Computed values

Formula	Symmetry	System	Method	Remark	Result	expt.
In₃BN₂P₂	P-4m2	-	MACE-MPA-0 (machine-learned potential)	-	volume per atom 17.0 Å3/atom	-
PbIn₂SrCl₆	R3	-	DD-RSH-CAM	-	calculated energy gap 4.94 eV	-
TiMo₃C₂Ge₂	P3m1	-	PBEsol	-	volume per atom 13.0 Å3/atom	-
AgLaMgSiGe	C222₁	-	HISS+SOC	-	calculated energy gap 0.00 eV	-
HgMgS₂	R-3m	ε_biax = -0.5% in the (0001) plane	r2SCAN	without LO-TO splitting	ω_max(Γ) 390 cm-1	-
Ga₂NP	R3m	ε_biax = -3% in the (0001) plane	HSE06	-	volume per atom 14.9 Å3/atom	-
Ca₃SeO₆	R-3	-	PBEsol	-	K0 120 GPa	-
CsRbAuCl	F-43m	-	LDA	doubtful: it includes the strain energy of another functional's geometry	ΔHf -1.06 eV per atom	-
Ir₂SrBaGe₆	Amm2	-	TPSS	-	electronic DOS in a window of about ±0.4 eV centered on the Fermi energy 0.382 states/eV per atom	-
BiSrBS₄	C2/m	ε_biax = -2.4% in the (100) plane	r2SCAN	-	volume per atom 23.1 Å3/atom	-
Sr₂BaI₆	R-3m	-	r2SCAN	-	electron band mass 0.91 m_e	-
B2 RuAl	Pm-3m	-3% uniaxial strain along [111]	vdW-DF-cx	-	volume per atom 13.1 Å3/atom	unstrained RuAl (Pm-3m): volume 13.39 Å³/atom (diffraction)